Q: What does r²SCAN give for ScLa2Y [I-4m2]?
A: The volume is 33 Å³ per atom.

Q: What does PET-MAD-S 1.6+D3(BJ) (machine-learned potential) give for boron monoselenide [R-3m]?
A: The volume is 16 Å³ per atom.

Q: What does PBEsol give for SrRuP [P4/nmm] (-1.6% biaxial strain in the (001) plane)?
A: The volume is 23 Å³ per atom.

Q: What does PBEsol give for Mg2HfO4 [C2/m]?
A: The volume is 13 Å³ per atom.

Task: estimate the PBEsol result for AgCd2AlTe4 [I-42m] (at p = 3 GPa).
Answer: volume 30 Å³ per atom

Task: estimate the PBEsol result for Lu4S3O4 [Amm2].
Answer: volume 16 Å³ per atom

Q: What does r2SCAN+rVV10 give for Sn3Te4 [R-3m]?
A: The volume is 32 Å³ per atom.

Experimentally, HfPdSi (Pnma) has a volume of 16.05 Å³/atom (diffraction).
Task: estimate the PET-OMAD-S (machine-learned potential) result for HfPdSi [P-62m].
Answer: volume 16 Å³ per atom

Q: What does mBEEF give for TiCoAl5 [P4/mmm]?
A: The volume is 15 Å³ per atom.

Q: What does PET-OMat-S (machine-learned potential) give for OsPdAs [F-43m]?
A: The volume is 16 Å³ per atom.

As measured, CuAsSe (Pbcn) has a volume of 21.29 Å³/atom (diffraction).
Task: estimate the PET-OMat-S (machine-learned potential) result for CuAsSe [P-3m1].
Answer: volume 22 Å³ per atom

In the lab, NiGe (Pnma) shows a volume of 13.40 Å³/atom (diffraction).
Q: What does WC give for NiGe [P213]?
A: The volume is 13 Å³ per atom.

Q: What does PBEsol give for Ir2AgAuSn8 [I4/mmm]?
A: The volume is 23 Å³ per atom.

Q: What does r²SCAN give for ZnY2O4 [Fd-3m]?
A: The volume is 14 Å³ per atom.

Q: What does PBEsol give for CaRu2P2 [I4/mmm]?
A: The volume is 16 Å³ per atom.

Q: What does CHGNet 0.3.0 (machine-learned potential) give for CsPbO6I [P312] (at p = 20 GPa)?
A: The volume is 14 Å³ per atom.